DFT results

When Si3N4 (P31c) is measured, the optical gap is 5.6 eV (powder, diffuse reflectance edge). HSE06+D4 predicts that α-Si3N4 has a computed min. direct gap of 6.170 eV.

In the lab, Mo0.25W0.75S2 (alloy, P63/mmc) shows a band gap of 2.27 eV (1 layer, 300 K, scanning tunnelling spectroscopy). rev-vdW-DF2 predicts that W3MoS8 in P-6m2 has a computed min. direct gap of 1.511 eV.

HSE06@PBE predicts that CaSO4 in F-43m (-0.5% uniaxial strain parallel to [001]) has a computed min. direct gap of 6.684 eV.

HSE06@PBE gives InGaAl2Se6 in R3 (+1% uniaxial strain parallel to [11-20]) (remark: doubtful: the step to a band edge, which was taken from another method's bands, may not hold here) a computed min. direct gap of 1.076 eV.